compound & case & experiment & method & result \\
\hline
sillenite-type bismuth silicon oxide & structure relaxed at the r²SCAN level & - & CAM-B3LYP & calculated smallest direct band-gap energy Eg,dir 6.79 eV \\
ThMn12-type titanium beryllide & - & bulk modulus = 117 GPa & HSE06+D3 & bulk modulus 143 GPa \\